Computed values

compound  space group  case  theory  theoretical direct band gap [eV]  experiment
Cs2GeCl6 (caesium hexachlorogermanate)  Fm-3m, no. 225  (111) face, 22.8 Å thick film  GGA-PBE  2.204  -
SnBiSbTe4  R-3m, no. 166  2D sheet, 2-layer-thick film  HSE  0.726  -
BAs (boron monoarsenide)  P63/mmc, no. 194  2D sheet, 3-layer-thick film  HSE03  0.273  bulk BAs (F-43m): smallest direct gap = 4.12 eV (298 K, ellipsometry)
GaAlNP (11-20) surface  P3m1, no. 156  7.0 Å thick film  WC  1.097  -
Nb3N5  Cmcm  (001) surface, 5.2 Å film  LDA  0.383  -
Pb5Se3Te2 (100) surface  C2/m, no. 12  12.7 Å thick film  GGA-PBEsol  0.955  -
SnGe3Te4 (010) surface  Cm, no. 8  6.3 Å thick film  GGA-PBEsol  0.549  -
Al3PAsSb  P3m1  -  HSE06+D3(BJ)  1.377  -
In6Se3Te2S  Cm  -  r2SCAN+D4  0.840  -
BN  P-6m2  sheet, 2 layers  PBE0  6.670  BN (hexagonal (layered), P63/mmc): smallest direct gap = 6.42 eV (film, 300 K, photocurrent excitation spectroscopy)
Zn5SSe2Te2  R3m  (11-20) surface, 6.2 Å film  LDA  1.774  -
CdHgS2 (100) surface  Pca21, no. 29  7.2 Å thick film  GGA-PBE  1.367  -
Al3P2As (010) surface  Imm2, no. 44  17.6 Å thick film  HSE06@PBE  2.280  -
beta-tin difluoride  P212121, no. 19  -  GLLB-SC  5.688  -
In2ScAlN4 (010) surface  Cm, no. 8  8.6 Å thick film  HSEsol  2.036  -
BiSbSTe2  R3m, no. 160  2D sheet, 2-layer-thick film  HSE  0.633  -
Na5ClBr4 (100) surface  I4/mmm, no. 139  8.4 Å thick film  HSE  4.785  -
zinc-blende SiGe (110) surface  -  d_slab = 5.9 Å, hydrogen termination  GGA-PBEsol  1.441  -
beta-Ge3N4  P63/m  (0001) surface, 4.6 Å film  PBE0@PBE  2.250  -
InGa2As3 (100) surface  Imm2, no. 44  8.2 Å thick film  GGA-PBE  1.001  -
Mg2Si  -  (111) film, about 15 Å thick  GGA-PBEsol  1.163  -
MgCdZn2S4 (11-20) surface  P3m1, no. 156  7.8 Å thick film  GLLB-SC  4.553  -
HfZrO4 (hafnium zirconate)  Pmmn, no. 59  (010) face, 7.1 Å thick film  PBE0@PBE  6.213  -
theta-aluminum(III) oxide (100) surface  -  5.8 Å thick film  HSE06@PBE  6.020  bulk Al2O3 (α (sapphire), R-3c): band gap = 8.8 eV
Na4H3F (110) surface  P4/mmm, no. 123  7.1 Å thick film  HSE06@PBE  4.360  -
Pb2SSe (110) surface  P4/mmm, no. 123  12.0 Å thick film  GGA-PBEsol  0.886  bulk PbS0.5Se0.5 (alloy, Fm-3m): band gap = 0.33 eV (300 K)
zinc-blende carborundum (110) surface  -  d_slab = 6.2 Å, hydrogen termination  HSE06@PBE  3.444  bulk SiC (cubic, F-43m): smallest direct gap = 6.0 eV (300 K)
tetragonal lead tungsten oxide  -  -  HSE06@PBE  4.760  optical gap = 3.8 eV (Urbach fit of room-temperature absorption edge)
Pb3SnO4  Pm, no. 6  2D sheet, 2-layer-thick film  r²SCAN  1.923  -
SrPbPI  R3m, no. 160  -  HSE03  1.946  -
Sc2Ge2Se5  P-3m1, no. 164  -  HSE  1.198  -
orthorhombic zinc germanium dinitride (100) surface  -  5.4 Å thick film  LDA  1.698  bulk ZnGeN2 (Pna21): band gap = 3.2 eV (powder, diffuse reflectance at room temperature)